Simulation summary

Calculations on SrMg5Cu2 intermetallic (Immm, #71) with r2SCAN yield a formation energy of -0.06 eV/atom. Calculations on the copper beryllium sulfide Cu3BeS4 (I-42m, #121) with r2SCAN yield a net magnetic moment of 0.00 μB/atom. Calculations on the zinc hafnium nitride ZnHf4N3 (P6_3/mmc, #194) with r2SCAN yield a net magnetic moment of 0.00 μB/atom. Calculations on the titanium molybdenum carbide Ti4MoC4 (I4/m, #87) with the RPA on formation and cohesion (on r2SCAN's orbitals) (remark: from hcp Ti) yield a formation energy by the RPA of -0.75 eV per atom. Calculations on the barium gallium selenide Ba5Ga4Se10 (Fmm2, #42) with r2SCAN yield a volume of 29.0 Å³/atom. With r2SCAN, we obtain for the lanthanum indium nitride La2InN (P6_3/mmc, #194) a volume of 25.8 Å³/atom. Calculations on In24MoAs7Te24 (Cm, #8) with HSE06 yield a theoretical least direct gap of 0.60 eV. Calculations on the (101) surface of CeIrSi3 (I4mm) with r2SCAN yield a surface energy of 1.50 J/m2. Calculations on Sr6HfO8 (Fm-3m) with r2SCAN yield a density of 5.31 g/cm³, an energy above competing phases of 24 meV/atom and a cohesive energy of 5.83 eV/atom. Calculations on 1T'-tantalum ditelluride (C2/m, #12) with vdW-DF3-opt2 yield a volume of 26.2 Å³/atom. When it is measured, the volume is 26.32 Å³/atom (diffraction). Calculations on the yttrium iron antimonide Y6FeSb2 (P-62m, #189) with r2SCAN+rVV10 yield a formation energy of -0.64 eV/atom. Calculations on an O interstitial in titanium tin oxide TiSn7O16 (Immm, #71) with the study of a defect (r2SCAN, against HSE06's band edges) yield a defect's formation energy in mid-gap, under the growth that favours it of 3.22 eV and an interstitial's formation energy in mid-gap, from its element of 2.12 eV. With r2SCAN+rVV10, we obtain for the calcium titanium oxide Ca2Ti3O8 (C2/m, #12) a density of 3.69 g/cm³, an energy above competing phases of 19 meV/atom and a cohesive energy of 6.69 eV/atom. With r2SCAN, we obtain for the (221) surface of ScZr2Sn intermetallic (Cmcm, #63) a work function of 3.68 eV. With HSE06, we obtain for Fe(CH6N4S)2(SCN)2 (P-1) a theoretical least direct gap of 3.90 eV. With r2SCAN, we obtain for Sr16TaNb7O24N8 (Amm2) a density of 5.47 g/cm³, an energy above competing phases of 0 meV/atom and a cohesive energy of 6.06 eV/atom.